{"formula": "MoSiC2", "sg": "P-4m2", "case": "Sb substituting for Mo, 1 in 8", "xc": "DFT-PBEsol", "cell parameter a [Å]": 3.119, "unit cell dimension c [Å]": 4.828, "average bond length at the dopant site (4 nearest neighbors) [Å]": 2.172, "lattice volume change on a per-atom basis [%]": 1.070}
{"formula": "TiCrO4", "sg": "Cmmm", "case": "Fe substituting for Cr (Fe_Cr), 1 in 4", "xc": "DFT-PBE", "cell parameter a [Å]": 6.422, "b lattice parameter [Å]": 6.465, "unit cell dimension c [Å]": 2.934, "average bond length at the dopant site (6 nearest neighbors) [Å]": 1.911, "lattice volume change on a per-atom basis [%]": -0.690}
{"formula": "ZrWMo2Si4", "sg": "Pmm2", "case": "Sc substituting for W, 1 in 4", "xc": "DFT-r2SCAN", "cell parameter a [Å]": 3.195, "b lattice parameter [Å]": 7.631, "unit cell dimension c [Å]": 5.188, "average bond length at the dopant site (6 nearest neighbors) [Å]": 2.686, "lattice volume change on a per-atom basis [%]": 0.886}
{"formula": "Hf4CN", "sg": "Cmmm", "xc": "DFT-PBE", "cell parameter a [Å]": 7.610, "b lattice parameter [Å]": 7.625, "unit cell dimension c [Å]": 3.308, "ρ [g/cc]": 12.80, "average nearest-neighbor distance [Å]": 2.256, "shortest interatomic contact [Å]": 2.255}
{"formula": "Hf3CN2", "sg": "P2/m", "case": "B substituting for N (B_N) (site 2 of 3), 1 in 8", "xc": "DFT-r2SCAN", "cell parameter a [Å]": 5.606, "b lattice parameter [Å]": 3.239, "unit cell dimension c [Å]": 7.933, "average bond length at the dopant site (6 nearest neighbors) [Å]": 2.289, "lattice volume change on a per-atom basis [%]": 1.675}
{"formula": "3C-SiC", "case": "Bi substituting for Si (Bi_Si), 1 in 27", "xc": "DFT-PBE", "cell parameter a [Å]": 4.418, "average bond length at the dopant site (4 nearest neighbors) [Å]": 2.148, "lattice volume change on a per-atom basis [%]": 2.171}
{"formula": "Bi2SbAsSeTe5", "sg": "Pm", "xc": "PBE+D3(BJ)", "cell parameter a [Å]": 7.328, "b lattice parameter [Å]": 4.228, "unit cell dimension c [Å]": 10.16, "ρ [g/cc]": 7.241, "average nearest-neighbor distance [Å]": 2.955, "β (conventional cell) [°]": 104.1}
{"formula": "NiFe", "case": "(101) film, about 10 Å thick ({111} on the underlying cubic axes)", "xc": "DFT-PBEsol", "cell parameter a [Å]": 2.466, "b lattice parameter [Å]": 4.309, "average nearest-neighbor distance [Å]": 2.446, "z_max − z_min of the atomic positions [Å]": 8.059}
{"formula": "ordered In0.5Ga0.5AlO3", "sg": "R3", "case": "Cd substituting for Al (Cd_Al) (site 1 of 2), 1 in 8", "xc": "DFT-PBE", "cell parameter a [Å]": 5.114, "unit cell dimension c [Å]": 13.76, "average bond length at the dopant site (6 nearest neighbors) [Å]": 2.218, "lattice volume change on a per-atom basis [%]": 2.642}
{"formula": "MgCoGeO4", "sg": "Imma", "xc": "DFT-PBEsol", "cell parameter a [Å]": 5.870, "b lattice parameter [Å]": 5.880, "unit cell dimension c [Å]": 8.334}
{"formula": "rock salt PbSe", "sg": "Fm-3m", "xc": "DFT-PBEsol", "cell parameter a [Å]": 6.104, "ρ [g/cc]": 8.359, "average nearest-neighbor distance [Å]": 3.052, "average bond length from Pb to its 6 closest atoms [Å]": 3.052, "expt.": "a = 6.12 Å (rock-salt, 300 K), density 8.1 g/cm³ (clausthalite, 288 K)"}
{"formula": "ordered In0.5Ga0.5S", "sg": "P-3m1", "xc": "PBE+D3(BJ)", "cell parameter a [Å]": 3.728, "unit cell dimension c [Å]": 31.70, "ρ [g/cc]": 4.328, "average nearest-neighbor distance [Å]": 2.445, "mean interlayer distance [Å]": 7.924}
{"formula": "Zr3WTiC5", "sg": "R3m", "case": "Hf substituting for Zr (Hf_Zr) (site 3 of 3), 11.1% Hf", "xc": "DFT-r2SCAN", "cell parameter a [Å]": 3.222, "unit cell dimension c [Å]": 39.45, "average bond length at the dopant site (6 nearest neighbors) [Å]": 2.296, "lattice volume change on a per-atom basis [%]": -0.206}
{"formula": "HfZrTiSe6", "sg": "P3m1", "case": "Nb substituting for Hf (Nb_Hf), 1 in 4", "xc": "PBE+D3(BJ)", "cell parameter a [Å]": 3.621, "unit cell dimension c [Å]": 17.90, "average bond length at the dopant site (6 nearest neighbors) [Å]": 2.617, "lattice volume change on a per-atom basis [%]": -1.583}
{"formula": "Pd3Li3Al2", "sg": "Pmm2", "case": "Fe substituting for Pd (Fe_Pd) (site 1 of 2), 1 in 12", "xc": "DFT-PBE", "cell parameter a [Å]": 4.299, "b lattice parameter [Å]": 5.687, "unit cell dimension c [Å]": 4.684, "average bond length at the dopant site (12 nearest neighbors) [Å]": 2.702, "lattice volume change on a per-atom basis [%]": -0.395}
{"formula": "YSc4N5", "sg": "R-3m", "xc": "DFT-PBEsol", "cell parameter a [Å]": 3.215, "unit cell dimension c [Å]": 39.38}
{"formula": "TaSi4C5", "sg": "P3m1", "case": "P substituting for Si (P_Si) (site 1 of 4), 1 in 16", "xc": "DFT-r2SCAN", "cell parameter a [Å]": 3.112, "unit cell dimension c [Å]": 13.17, "average bond length at the dopant site (4 nearest neighbors) [Å]": 1.815, "lattice volume change on a per-atom basis [%]": -0.551}
{"formula": "SD-Li2PNO2", "xc": "DFT-r2SCAN", "cell parameter a [Å]": 9.014, "b lattice parameter [Å]": 5.384, "unit cell dimension c [Å]": 4.701, "expt.": "a = 9.069, b = 5.4, c = 4.686 Å (powder X-ray diffraction, on the paper's own axes)"}
{"formula": "Ta3SbO10", "sg": "Pm", "xc": "DFT-PBE", "cell parameter a [Å]": 3.882, "b lattice parameter [Å]": 3.877, "unit cell dimension c [Å]": 13.15, "β (conventional cell) [°]": 90.71}
{"formula": "Na2LiRh3O6", "sg": "C2/m", "xc": "DFT-r2SCAN", "cell parameter a [Å]": 5.364, "b lattice parameter [Å]": 9.284, "unit cell dimension c [Å]": 5.301, "ρ [g/cc]": 6.119, "average nearest-neighbor distance [Å]": 2.117, "β (conventional cell) [°]": 109.8}
{"formula": "AlBNSb", "sg": "R3m", "xc": "DFT-PBEsol", "cell parameter a [Å]": 3.396, "unit cell dimension c [Å]": 17.34, "ρ [g/cc]": 4.995, "average nearest-neighbor distance [Å]": 1.842, "shortest interatomic contact [Å]": 1.566}
{"formula": "Bi2TiMoO8", "sg": "C2", "xc": "DFT-PBE", "cell parameter a [Å]": 7.441, "b lattice parameter [Å]": 11.54, "unit cell dimension c [Å]": 5.269}
{"formula": "CdZn2In2O6", "sg": "R3m", "case": "Au substituting for Zn (Au_Zn) (site 1 of 2), 1 in 8", "xc": "DFT-PBE", "cell parameter a [Å]": 3.518, "unit cell dimension c [Å]": 43.56, "average bond length at the dopant site (4 nearest neighbors) [Å]": 2.230, "lattice volume change on a per-atom basis [%]": 1.204}
{"formula": "Zn6S4TeSe", "sg": "R3", "case": "Al substituting for Zn (next to 3 S and 1 Te), 1 in 12", "xc": "DFT-PBEsol", "cell parameter a [Å]": 6.805, "unit cell dimension c [Å]": 19.22, "average bond length at the dopant site (4 nearest neighbors) [Å]": 2.386, "lattice volume change on a per-atom basis [%]": 1.535}
{"formula": "wurtzite MgTe", "sg": "P63mc", "case": "Bi substituting for Te, under -0.5% of biaxial strain in the (0001) plane, 1 in 18", "xc": "DFT-PBE", "cell parameter a [Å]": 4.585, "unit cell dimension c [Å]": 7.588, "average bond length at the dopant site (4 nearest neighbors) [Å]": 2.892, "lattice volume change on a per-atom basis [%]": 0.778}
{"formula": "Sc2InN3", "sg": "Pmmm", "xc": "DFT-PBEsol", "cell parameter a [Å]": 3.209, "b lattice parameter [Å]": 4.555, "unit cell dimension c [Å]": 9.589, "ρ [g/cc]": 5.846, "average nearest-neighbor distance [Å]": 2.251, "average bond length from Sc to its 6 closest atoms [Å]": 2.259}
{"formula": "RbCuBr3", "sg": "Pbcn", "xc": "DFT-PBEsol", "remark": "not the ground state", "cell parameter a [Å]": 7.245, "b lattice parameter [Å]": 12.18, "unit cell dimension c [Å]": 6.470, "ρ [g/cc]": 4.524, "average nearest-neighbor distance [Å]": 2.656, "shortest interatomic contact [Å]": 2.442}
{"formula": "ordered W0.5Mo0.5S1.5Se0.5", "sg": "Cm", "case": "Fe substituting for Mo (Fe_Mo) (next to 5 S and 1 Se), 1 in 4", "xc": "r2SCAN+D3(BJ)", "cell parameter a [Å]": 25.62, "b lattice parameter [Å]": 3.206, "unit cell dimension c [Å]": 5.539, "average bond length at the dopant site (6 nearest neighbors) [Å]": 2.366, "lattice volume change on a per-atom basis [%]": -0.247}
{"formula": "MgSeO4", "sg": "Cmcm", "case": "Nb substituting for Se, 1 in 6", "xc": "DFT-PBE", "cell parameter a [Å]": 5.542, "b lattice parameter [Å]": 8.450, "unit cell dimension c [Å]": 6.642, "average bond length at the dopant site (4 nearest neighbors) [Å]": 1.851, "lattice volume change on a per-atom basis [%]": 1.535}
{"formula": "Hf2ZrS5Se", "sg": "Cm", "xc": "PBE+D3(BJ)", "cell parameter a [Å]": 13.22, "b lattice parameter [Å]": 3.631, "unit cell dimension c [Å]": 8.555, "ρ [g/cc]": 5.740, "average nearest-neighbor distance [Å]": 2.547, "β (conventional cell) [°]": 104.4}
{"formula": "V6GaSi", "sg": "Pm-3", "case": "Ge substituting for Si (Ge_Si), 1 in 4", "xc": "DFT-PBE", "cell parameter a [Å]": 4.753, "average bond length at the dopant site (12 nearest neighbors) [Å]": 2.683, "lattice volume change on a per-atom basis [%]": 0.542}
{"formula": "LaAg2", "sg": "Imma", "xc": "DFT-PBEsol", "cell parameter a [Å]": 4.792, "b lattice parameter [Å]": 7.163, "unit cell dimension c [Å]": 8.131, "ρ [g/cc]": 8.440, "average nearest-neighbor distance [Å]": 2.912, "shortest interatomic contact [Å]": 2.762}